DFT results

r2SCAN meta-GGA gives B36Sc17Te in R-3m a formation energy of -0.8 eV/atom. r2SCAN meta-GGA gives Ta18Al6C13 in P-62m (no spin) a formation energy of -0.6 eV/atom. r²SCAN+rVV10 gives silver cadmium tin telluride (Ag2CdSnTe4) in I-42m a formation energy of -0.2 eV/atom. r²SCAN+rVV10 predicts that rock salt scandium monoarsenide has a formation energy of -1.6 eV/atom. As measured, it has a formation enthalpy of -1.41 eV/atom (NaCl structure). r²SCAN+rVV10 predicts that iron monotelluride (FeTe) in I-4m2 has a formation energy of 0.1 eV/atom. HSEsol gives strontium cadmium zinc selenide (SrCd15Zn16Se32) in I-4m2 a formation energy of -0.8 eV/atom. r2SCAN meta-GGA gives yttrium indium sulfide (YInS3) in Pnma a formation energy of -1.5 eV/atom. r2SCAN meta-GGA predicts that BaAu2Sb2 in P21/m has a formation energy of -0.7 eV/atom. r2SCAN meta-GGA predicts that lithium copper zirconium telluride (LiCuZrTe3) in Pnma has a formation energy of -0.8 eV/atom. r2SCAN meta-GGA predicts that ScIrAl5 in P4/mmm has a formation energy of -0.7 eV/atom. r2SCAN meta-GGA predicts that AgZnGa intermetallic in F-43m has a formation energy of 0.1 eV/atom. r2SCAN meta-GGA predicts that Au7BBa4F32 in P1 has a formation energy of -2.3 eV/atom. r2SCAN meta-GGA predicts that LaIr2Al2 in P4/nmm has a formation energy of -1.0 eV/atom. r2SCAN meta-GGA predicts that SrSiO3 in Pm-3m has a formation energy of -3.0 eV/atom. As measured, SrSiO3 (C2/c) has a formation enthalpy of -371.2 kcal/mol (single crystal, 298 K). r2SCAN meta-GGA gives lithium copper tantalum oxide (LiCuTa2O6) in R3 a formation energy of -2.6 eV/atom. r²SCAN+rVV10 predicts that cubic cadmium(II) sulfide in F-43m has a formation energy of -0.8 eV/atom. Measurements on it find a formation enthalpy of -148 kJ/mol (give or take 0.022, at 298 K, by oxide melt solution calorimetry). r2SCAN meta-GGA gives Ag3V4O12 in P1 a formation energy of -1.9 eV/atom. r2SCAN meta-GGA gives Ag13In2 in P-1 a formation energy of 0.0 eV/atom. r²SCAN+rVV10 predicts that magnesium aluminum oxide (MgAl10O16) in R3m has a formation energy of -3.3 eV/atom. r²SCAN+rVV10 gives Ag2F6Te in P42/mnm a formation energy of -1.7 eV/atom. HSE06 hybrid DFT predicts that Ga4Sb2SnTe in I-42m has a formation energy of -0.2 eV/atom. r2SCAN meta-GGA gives LaMgO6RuSr in Pc a formation energy of -2.7 eV/atom. r²SCANh predicts that chromium dinitride (CrN2) in P63/mmc has a formation energy of -0.2 eV/atom. r2SCAN meta-GGA gives CaCu2SnSe4 in I-42m a formation energy of -0.7 eV/atom.